Computed values

Sn2S3Se [Ima2] (-3% (001) biaxial strain) was studied in r2SCAN meta-GGA (remark: without LO-TO splitting), where its highest optical phonon frequency at Γ equals 325 cm^-1.

Sc2TiGeN [P4/mmm] was studied in GGA-PBEsol (remark: without LO-TO splitting), where its highest optical phonon frequency at Γ equals 622 cm^-1.

Within HSE06 hybrid DFT, Be2SnSiAs4 [I-4] ((110) in-plane biaxial strain of +1.6%, no out-of-plane cell relaxation) (remark: without LO-TO splitting) is found to have a highest optical phonon frequency at Γ of 530 cm^-1.

Within DFT-LDA, H [I4/mmm] (pressure: 3 GPa) (remark: without LO-TO splitting) is found to have a highest optical phonon frequency at Γ of 4071 cm^-1. When H2 (P63/mmc) at ambient pressure is measured, the highest zone-centre phonon is 4150 cm⁻¹ (coherent Raman spectroscopy of the Q1(0) vibron).